1. In₃ZnLa [I4mm]: r2SCAN+rVV10 volume 24.5 Å³/atom
2. KCa₇O₁₆ [P1]: r2SCAN0 volume 12.7 Å³/atom
3. ZnPbAg₂Te₃S [Cm]: r2SCAN+rVV10 volume 29.8 Å³/atom
4. AgMg₂Eu [Cmcm]: DFT (r2SCAN) volume 25.5 Å³/atom
5. cubic pyrochlore cadmium niobate: r2SCAN+rVV10 volume 12.6 Å³/atom; vs experiment: volume 12.67 Å³/atom (diffraction)
6. HgTl₂SiTe₄ [I4̄2m]: DFT (r2SCAN) volume 32.7 Å³/atom
7. Ca3Au2Bi2 [Cmmm]: r2SCAN+rVV10 volume 26.4 Å³/atom
8. IrBaSi [P4/nmm]: r2SCAN+rVV10 volume 27.6 Å³/atom
9. ZnPSeS₂ [C2/m]: r2SCAN+D4 volume 21.1 Å³/atom
10. Zn₂MgAs₂ [P3̄m1]: HSE06+D3 volume 18.2 Å³/atom
11. Sr2Hf7O16 [R-3]: DFT (r2SCAN) volume 12.5 Å³/atom
12. TiBa₇N₆ [Pbcn]: r2SCAN+rVV10 volume 22.0 Å³/atom
13. ditin trioxide [P2₁/c]: hybrid DFT (HSE06) volume 15.3 Å³/atom
14. Ba7Mg(O2)8 [Cm], no spin: PBE0 volume 16.8 Å³/atom
15. CaYPd8B2 [P6/mmm]: DFT (r2SCAN) volume 15.9 Å³/atom
16. Nb₂SiC [P6₃/mmc], spin polarization neglected: DFT (r2SCAN) volume 13.9 Å³/atom
17. body-centered cubic columbium: r2SCAN+rVV10 volume 17.9 Å³/atom; vs experiment: volume 18.56 Å³/atom (diffraction)
18. CdIn26P26Se [F-43m], no spin: DFT (r2SCAN) volume 25.9 Å³/atom
19. Ti3VO [Pm-3m]: DFT (r2SCAN) volume 13.7 Å³/atom
20. AlFeMn [Pmmm]: DFT (r2SCAN) volume 13.1 Å³/atom
21. Zr₆O [P3̄1m], spin polarization neglected: DFT (r2SCAN) volume 20.5 Å³/atom
22. MgCa₂BaSi₂O₈ [P3̄]: hybrid DFT (HSE06) volume 12.4 Å³/atom; vs experiment: volume 12.38 Å³/atom (diffraction)
23. Y₂PbI₂ [R3̄m]: r2SCAN+rVV10 volume 35.4 Å³/atom
24. Ga₃₁YO₄₈ [P1]: r2SCANh volume 9.4 Å³/atom
25. SnPbTe₂ [P4/mmm]: DFT (r2SCAN) volume 33.7 Å³/atom
26. Zr2Zn2In [Cmmm]: DFT (r2SCAN) volume 18.9 Å³/atom
27. Cu₄YGe₂ [P4₂/mnm]: DFT (r2SCAN) volume 15.1 Å³/atom
28. LiBS2 [I-42d]: hybrid DFT (HSE06) volume 14.6 Å³/atom
29. BaZrGe3O9 [P-6c2]: DFT (r2SCAN) volume 15.7 Å³/atom
30. Ca₂BaI₆ [P3̄1m]: r2SCAN+rVV10 volume 44.9 Å³/atom
31. Bi3Te2S [P-3m1]: r2SCAN+rVV10 volume 32.4 Å³/atom
32. In₇La₂₄SbO₄₈ [Cm]: HSEsol volume 16.1 Å³/atom